Computed values

MoNTa in P4/nmm, #129
functional: LDA
magnetic moment: 0.00 μB/atom

HfN2W in P-6m2, #187
functional: r2SCAN
volume: 10.9 Å³ per atom

Al8Hf2Ir in P4/mmm, #123
functional: r2SCAN
magnetic moment: 0.00 μB/atom

NbRb3Se2Te2 in Pnma, #62, (010) face
functional: r²SCAN+rVV10
E_surf: 0.24 J/m²

CaMg3O4 in Cmmm
functional: r2SCAN
electronic dielectric permittivity εel (r2SCAN meta-GGA): 3.24

TlNi3S3 in R-3
functional: r2SCAN
volume: 18.7 Å³ per atom

N5Ti8 in P-4m2, #115, Zn at infinite dilution
functional: r2SCAN
dilute heat of solution of Zn: 1.77 eV
Zn dissolution enthalpy under solute-saturated conditions: 2.11 eV
Zn solute misfit volume ΔV: -0.2 Å³

FePd6Ta in P4/mmm, #123, (201) face, slab: large
functional: learned potential, on a structure that it relaxed and DFT didn't
ML-potential ΔE_ads(CO) on the ML-relaxed, not DFT-relaxed, structure: -1.36 eV

Fe4H4Li12NbO32P7 in P1, #1
functional: r²SCAN+U
remark: the magnetic order is undecided
magnetic moment: 0.00 μB/atom

BeIn2N4Si in I-42m, #121
functional: HSE06
calculated Eg: 2.51 eV

AlCNb3 in Cmcm, #63, temperature: 1600
functional: PET-MAD, by classical dynamics
mean linear thermal expansion coefficient from 300 to 1600 K by molecular dynamics with a universal interatomic potential: 8.7 ppm/K

Ag5BaIn in I-4m2, #119, (112) face
functional: r2SCAN
E_vac − EF: 3.23 eV

O6Sr2TaY in I4/m, #87
functional: HSE06
calculated Eg: 5.46 eV
experiment: O6Sr2TaY (P21/c): optical gap 4.7 eV (at room temperature, from the onset of optical absorption)

As4Be7HgP12Si8 in P1, #1, carriers: electrons
functional: HSE06
minimum direct CB1–CB2 splitting near the CBM (HSE06, up to 5 eV): 0.02 eV

CaGa4 in I4/mmm, (100) surface
functional: r2SCAN
E_vac − EF: 3.97 eV

AgCsSn3 in I4mm, #107
functional: r²SCAN+rVV10
{001} Wulff area fraction: 8.8 %

BCu3Se4 in I-42m, #121
functional: r2SCAN
mass density: 5.79 g/cc
energy relative to competing phases: -12 meV/atom
atomization energy per atom: 3.72 eV atom⁻¹
DOS at the Fermi level: 0.58 per eV per atom

CrFeO6Y2 in P2_1/c, #14, neutral vacancy on the oxygen sublattice
functional: r2SCAN
change in net magnetic moment per vacancy: 0.00 μ_B

ZnTa2O6 in Pbcn, interstitial Ag
functional: the study of a defect (r²SCAN, against HSE06's band edges)
E_f(defect) at EF = (EV + EC)/2 for the most favorable chemical potentials: 2.56 eV
energy to form the interstitial from its elemental reservoir at a mid-gap Fermi level: 2.56 eV

Li4N6Si2Sr3 in C2/m, #12
functional: r²SCAN+rVV10
mass density: 3.95 g/cc
energy relative to competing phases: -22 meV/atom
atomization energy per atom: 4.50 eV atom⁻¹

Ca2P2S6 in P2_1/c, #14
functional: r2SCAN
bulk modulus B: 37 GPa

Al4Ga12NP15 in R3m, #160
functional: r²SCANh
formation energy: -0.58 eV atom⁻¹

BaMn2Si2 in I4/mmm, #139
functional: r2SCAN
mass density: 4.86 g/cc
energy relative to competing phases: 35 meV/atom
atomization energy per atom: 3.96 eV atom⁻¹
DOS at the Fermi level: 0.20 per eV per atom

BIn32P31 in P-43m, #215
functional: r²SCANh
mass density: 4.76 g/cc
energy relative to competing phases: 57 meV/atom